First-principles data

BaRhSbO6 (P312, no. 149) by DFT-PBEsol => Hill shear modulus 36.07 GPa, Young's modulus (Voigt–Reuss–Hill average) 95.78 GPa, c11 187.4 GPa, c12 101.6 GPa, c13 54.59 GPa, c33 102.0 GPa
RuGa2 (Fddd, no. 70) by DFT-PBEsol => Hill shear modulus 98.98 GPa, Young's modulus (Voigt–Reuss–Hill average) 251.3 GPa, ν (Hill average) 0.270, longitudinal wave velocity of the polycrystalline aggregate 5.718 km s⁻¹, polycrystalline shear wave velocity 3.211 km s⁻¹, Debye temperature (elastic) 442.8 K [expt.: Debye temperature = 450 K (orthorhombic TiSi2 type, ceramic, from elastic constants, ultrasonic pulse echo)]